Computed values

SnGeSi2O8 (space group Immm, No. 71) | PBEsol | volume per atom 9.3 Å³/atom
Mg2CdZnTe4 (space group R3m, No. 160) | PBE | volume per atom 33.6 Å³/atom
NaNbO2 (space group P63/mmc, No. 194) | PBE | volume per atom 11.1 Å³/atom [measured: volume = 11.01 Å³/atom (diffraction)]
SnPbO2 (space group Cm, No. 8) | rev-vdW-DF2 | volume per atom 18.6 Å³/atom